Calculated properties

compound & symmetry & system & functional & remark & result & experiment \\
\hline
trigonal Sn3S5Se & P3m1 & under uniaxial strain of +3% in the [0001] direction, other dimensions fixed & HSE06@PBE & - & calculated smallest direct gap 1.926 eV & - \\
rhombohedral ordered Hf0.2Zr0.8O2 & R-3m & P = 20 GPa & r2SCAN meta-GGA & - & change in volume -6.480 % & - \\
rhombohedral InAlCuO4 & R3m & - & DFT (PBEsol) & - & magnetic moment 0.14 μB per atom & - \\
trigonal Si2CGe & P3m1 & - & DFT-LDA & - & lattice constant a 3.421 Å; lattice constant c 11.72 Å; density 3.936 g/cm³; mean distance to the nearest neighbour 2.047 Å; shortest distance from C to its first shell of neighbours 1.888 Å; longest distance from C to its first shell of neighbours 2.046 Å & - \\
orthorhombic GeScInTe4 & Cccm & - & PET-MAD-S 1.6 (machine-learned potential) & - & highest zone-centre vibration of the computed cell 230.7 cm⁻¹; energy relative to the I-4m2 order -3.396 meV/atom & - \\
ZnTiO3 & Pna21 & -1.5% biaxial strain in the (001) plane & PET-OMat-S+D3(BJ) (machine-learned potential) & without LO-TO splitting & highest zone-center phonon 769 cm⁻¹ & - \\
CuAu-I-type GaAs0.5Sb0.5 & - & under biaxial strain of +3% in the (001) plane, other dimensions fixed & DFT (PBEsol) & without LO-TO splitting & highest zone-center phonon 224 cm⁻¹ & - \\
monoclinic AlBN2 & C2/m & - & r2SCAN meta-GGA & - & calculated band gap 3.09 eV & - \\
trigonal InGa2N3 & P3m1 & under biaxial strain of +3% in the (0001) plane, other dimensions fixed & GLLB-SC & - & hole mass (harmonic mean over directions) 0.309 m_e & - \\
SiC & P63/mmc & -1% uniaxial strain along [11-20] & DFT (PBE) & - & lattice constant c 4.757 Å; density 3.951 g/cm³; mean distance to the nearest neighbour 2.031 Å; shortest distance from C to its first shell of neighbours 2.031 Å; longest distance from C to its first shell of neighbours 2.044 Å; mean transverse strain 0.120 % & unstrained SiC (6H, P63mc): density = 3.21 g/cm³ \\
tetragonal In3P2As & I-4m2 & (100) biaxial strain, ε = +1.6% & GFN1-xTB (tight binding) & - & energy relative to the unstrained cell 4.230 meV/atom; mean in-plane stress, positive in tension 1.581 GPa & - \\
monoclinic Hf3SiO8 & P2/m & - & DFT (PBE) & - & volume 11.4 Å³ per atom & - \\
Cs2AuGaI6 & P4/mmm & - & MACE-MPA-0 (machine-learned potential) & - & volume 41.6 Å³ per atom & - \\
In3Al2As3Sb2 & R3m & - & HSE06 hybrid DFT & - & calculated band gap 0.00 eV & - \\
trigonal HfSnS4 & P-3m1 & P = 2 GPa & DFT (PBEsol) & - & hole mass (harmonic mean over directions) 0.548 m_e & - \\
cubic HgTe & F-43m & - & PET-OMat-S+D3(BJ) (machine-learned potential) & - & volume 35.2 Å³ per atom & volume = 34.01 Å³/atom (diffraction) \\
monoclinic ordered Ge0.25Si0.75 & P21/m & - & Tersoff (force field) & without LO-TO splitting & highest zone-center phonon 528 cm⁻¹ & Ge0.25Si0.75 (diamond-type random alloy, Fd-3m): highest zone-centre phonon = 502 cm⁻¹ (film, 300 K, Raman scattering) \\
tetragonal SiSe2 & P42/mnm & - & DFT (PBEsol) & - & energy relative to the P6222 structure 40.20 meV/atom & - \\
cubic AuBi3 & Fm-3m & - & DFT (PBE) & doubtful & density of states within about 0.2 eV of the Fermi level 0.668 states/eV per atom; mean Fermi velocity 7.308 10⁵ m/s & - \\
La2GeBr2 & - & two-dimensional crystal, isotropic in-plane strain of +2.4% & DFT-LDA & - & energy relative to the unstrained cell 8.282 meV/atom; mean in-plane stress, positive in tension 1.708 N/m & - \\
NiCu2Hg & P4/mmm & - & r2SCAN meta-GGA & - & density of states within about 0.2 eV of the Fermi level 0.306 states/eV per atom; mean Fermi velocity 5.369 10⁵ m/s & - \\
rhombohedral ordered Ge0.125Si0.875 & R3m & (0001) biaxial strain, ε = -2% & DFT-LDA & - & calculated band gap 0.21 eV & - \\
monoclinic ordered Sn0.5Si2.5Ge2C & Cm & uniaxially strained by +1.6% along [100] & DFT (PBEsol) & - & calculated band gap 0.00 eV & - \\
rhombohedral ordered Ga0.5Al0.5P & R3m & - & DFT (PBEsol) & - & lowest optical phonon at the zone centre (negative if imaginary) 89.91 cm⁻¹ & - \\
double perovskite Sr2TiMoO6 & Fm-3m & - & r2SCAN meta-GGA & - & volume 12.2 Å³ per atom & - \\
cubic ordered ZnTe0.75S0.25 & P-43m & (001) biaxial strain, ε = -2.4% & PET-OMAD-S (machine-learned potential) & - & energy relative to the unstrained cell 6.560 meV/atom; mean in-plane stress, positive in tension -1.757 GPa & - \\
cassiterite (SnO2) & - & - & DFT (PBE) & - & bulk modulus 172 GPa & bulk modulus = 212.3 GPa (single crystal, 298 K, ultrasonic pulse superposition) \\
B1 LiCl & - & under biaxial strain of +2% in the (001) plane, other dimensions fixed & r2SCAN meta-GGA & without LO-TO splitting & highest zone-center phonon 198 cm⁻¹ & LiCl (Fm-3m): highest zone-centre phonon = 201 cm⁻¹ (film, far-infrared transmission) \\
cubic Cs2RbYCl6 & Fm-3m & - & PET-OMAD-S+D3(BJ) (machine-learned potential) & - & volume 34.6 Å³ per atom & - \\
trigonal Ga2AlAsSb2 & P3m1 & - & DFT (PBEsol) & - & shear modulus (Hill average) 33.65 GPa; Young's modulus (Hill average) 84.47 GPa; elastic constant C11 108.5 GPa; elastic constant C12 35.33 GPa; elastic constant C13 28.62 GPa & - \\
orthorhombic Sc2AlN3 & Immm & - & DFT (PBEsol) & - & transverse speed of sound in a polycrystal 6.111 km/s; elastic Debye temperature 924.6 K & - \\
Li2TaNbO6 & C2 & - & HSE06@PBE & - & calculated smallest direct gap 5.892 eV & - \\